{"compound": "layered perovskite LaO7RbTa2", "method": "DFT-HSE06", "theoretical band gap [eV]": 3.86, "lab value": "optical gap 3.88 eV (roughly, at an unstated temperature, from a Tauc plot, on a powder)"}
{"compound": "low-temperature orthorhombic NaCN", "space_group": "Pmmn", "method": "DFT-HSE06", "electronic dielectric constant": 2.14, "lowest Γ-point optical vibrational wavenumber [cm-1]": -28, "maximum zone-center phonon frequency with LO-TO splitting [cm-1]": 2195}
{"compound": "ClInS4Sb2", "space_group": "C2/m, #12", "method": "r²SCAN+rVV10 with independent particles and HSE06's gap, where absorption reaches 1 per μm", "remark": "by direct transitions alone, 0.38 eV above the indirect gap", "photon energy at α = 1 × 10⁴ cm⁻¹ [eV]": 2.26}
{"compound": "NNdO2Ti", "space_group": "P212121, #19", "method": "DFT-r2SCAN", "remark": "without LO-TO splitting", "top zone-centre optical mode [cm-1]": 866}